| Crystal | Symmetry | Case | Functional | Remark | Result | expt. |
|---|---|---|---|---|---|---|
| triclinic C6H10Cl4N4Pt | #2 | at 1.5 gigapascals | rVV10 | - | volume 11.5 Å³ per atom | C6H10Cl4N4Pt (P-1) at ambient pressure: volume = 12.15 Å³/atom (293 K, diffraction) |
| monoclinic Au-In-Ga compound Au7In2Ga2 | #12 | -1.5% (001) biaxial strain | r²SCAN | - | DOS within ~0.4 eV of E_F 0.285 states/eV per atom | - |
| tetragonal lithium cadmium indium selenide (LiCd2InSe4) | #121 | - | PET-OMAD-S+D3(BJ) (machine-learned potential) | - | shear modulus (VRH average) 13.42 GPa; Young's modulus (Voigt–Reuss–Hill average) 36.58 GPa; elastic stiffness constant C11 54.01 GPa; elastic stiffness constant C12 38.61 GPa; elastic stiffness constant C13 39.90 GPa; elastic stiffness constant C33 56.52 GPa | - |
| Rb2MgMnF6 | Fm-3m | no spin | r²SCAN | - | a-axis lattice constant 8.092 Å; mass density 4.565 g cm⁻³; ⟨d_NN⟩ 2.185 Å | - |
| cubic Ti-Ag compound TiAg | #221 | - | WC | - | DOS within ~0.2 eV of E_F 0.922 states/eV per atom; average Fermi velocity 2.901 10⁵ m/s; spin polarization ratio near the Fermi energy -1.38 %; largest atomic spin magnetic moment 0.680 μB | - |
| rhombohedral Zr-Os-Co compound Zr2OsCo | #166 | +1.5% (110) biaxial strain | PBEsol+DMFT | not the ground state | largest paramagnetic-state d-shell local moment at long times 0.731 μB; maximum instantaneous local moment of a d shell 1.553 μB; quasiparticle mass enhancement 2.048 | - |
| tetragonal aluminum hafnium niobium oxide (AlHf2NbO8) | #119 | -1.6% (001) biaxial strain | HSE06 | - | strong optical absorption onset E_onset at 10 μm⁻¹ 5.626 eV; reflectance (589 nm) 11.04 %; index of refraction n for 589 nm light 1.995; k at 589 nm 0.000; index of refraction n for 193 nm light 2.464; k at 193 nm 0.395 | - |
| Na2Sc2As2O | I4/mmm | +3.6% uniaxial strain along [001], other dimensions held | PBEsol | - | DOS within ~0.2 eV of E_F 0.098 states/eV per atom; strain energy 5.182 meV atom⁻¹; tension-positive uniaxial stress 2.317 GPa | - |
| trigonal cesium nickel rhodium chloride (CsNiRhCl6) | #162 | - | BEEF-vdW | - | largest atomic spin magnetic moment 1.266 μB | - |
| MoTaS2Se2 | - | 2D sheet, uniaxially strained by +4% along a shortest lattice vector, transverse dimensions unchanged | r²SCAN | doubtful | vacuum work function 6.01 eV | - |
| monoclinic Au-Ag-Pd-Sn compound Au2AgPd7Sn2 | #8 | - | HSE06 | - | DOS within ~0.4 eV of E_F 0.297 states/eV per atom | - |
| trigonal Al4GaBAs6 | #156 | - | HSE06 | - | theoretical band gap 0.90 eV | - |